According to LDA, half-Heusler LiZnAs has a lowest zone-center optical phonon frequency (negative if imaginary) of 188.9 cm-1. According to vdW-DF-cx, SnSe2 (R-3m) (at 1.5 GPa) has a lowest zone-center optical phonon frequency (negative if imaginary) of 107.3 cm-1. At the SevenNet-l3i5 (machine-learned potential) level, ilmenite-type ZnSnO₃ (R3̄, No. 148) shows a lowest zone-center optical phonon frequency (negative if imaginary) of 102.6 cm-1. At the GGA-PBEsol level, Mg2TeH2 (I4/mmm) shows a lowest zone-center optical phonon frequency (negative if imaginary) of 117.3 cm-1. According to HSE12, YZrB₄ (P6/mmm, No. 191) has a lowest zone-center optical phonon frequency (negative if imaginary) of 201.2 cm-1. At the GGA-PBEsol level, Re₃Ga (Fm3̄m, No. 225) shows a lowest zone-center optical phonon frequency (negative if imaginary) of 55.35 cm-1. According to r2SCAN+D4, Cd₄S₃Se (Pmm2, No. 25) has a lowest zone-center optical phonon frequency (negative if imaginary) of 40.02 cm-1, a one-third of the trace of the high-frequency dielectric tensor of 5.745 and a long-wavelength refractive index n∞ averaged over polarisation directions of 2.397. Measurements on CdSe0.25S0.75 (alloy, P63mc) find a refractive index of 2.32 (film, transmission). At the GGA-PBEsol level, Sc₄Sb₃Se (Pm3̄m, No. 221) shows a lowest zone-center optical phonon frequency (negative if imaginary) of 65.71 cm-1, a λe-ph of 0.234 and a conduction-electron mean free path at 300 K of 9.639 nm. According to GGA-PBEsol, Ba₂GaAl (R3m, No. 160) (+4.5% (0001) biaxial strain) has a lowest zone-center optical phonon frequency (negative if imaginary) of 41.04 cm-1. At the r²SCAN level, TiV₂C₂ (Immm, No. 71) shows a lowest zone-center optical phonon frequency (negative if imaginary) of 222.7 cm-1. According to PET-OMAD-S (machine-learned potential), LaSi₂TaO₈ (I4̄m2, No. 119) has a lowest zone-center optical phonon frequency (negative if imaginary) of 116.9 cm-1, a Tr(κL)/3 at 300 K of 4.066 W/mK, a κL perpendicular to c at 300 K of 3.435 W/mK, a phonon thermal conductivity along the c-axis at 300 K of 5.327 W/mK and a Tr(κL)/3 at 300 K with zero isotopic mass variance of 4.072 W/mK. At the LDA level, delafossite CuInO₂ (R3̄m, No. 166) (+3.6% shear deformation between [112̄0] and [11̄00]) shows a lowest zone-center optical phonon frequency (negative if imaginary) of 123.8 cm-1.